Simulation summary

LiLa2NbO6 (P21/c), under biaxial strain of -1.2% in the (001) plane
functional: r2SCAN
calculated min. direct gap: 4.077 eV

ordered Sc0.5In0.25Al0.25N (Cm)
functional: HSEsol
calculated min. direct gap: 2.607 eV

KTlI2 (R-3m), under 2 GPa pressure
functional: LDA
calculated min. direct gap: 2.680 eV

AgAlO2 (Pna21)
functional: DD-PBE0
calculated min. direct gap: 3.131 eV
median energy of optical transitions: 10.64 eV

delafossite ScCuO2 (R-3m), (0001) plane strained biaxially by +4.5%, remaining dimensions unchanged
functional: HSE06
calculated min. direct gap: 3.722 eV
mh* (harmonic average over directions): 3.421 m_e
energy relative to the unstrained structure: 41.91 meV per atom
mean in-plane normal stress in the tension-positive convention: 11.10 GPa
observed: unstrained ScCuO2 (3-layer polytype, R-3m): optical gap = 3.88 eV (powder, UV-vis absorption spectra)

PdS2Br6 (P-1)
functional: HSE06+D3
remark: doubtful: it relaxed to a cell whose proportions differ from the given one's by over 8%
calculated min. direct gap: 2.589 eV
Hill shear modulus: 4.21 GPa
Hill Young's modulus EH: 10.94 GPa
isotropic Poisson ratio (VRH): 0.299

C6Al2Cl10N2S4 (P-1)
functional: HSE06+D3
calculated min. direct gap: 1.514 eV

Li4In2Al2Se3S5 (P1)
functional: CAM-B3LYP
calculated min. direct gap: 6.342 eV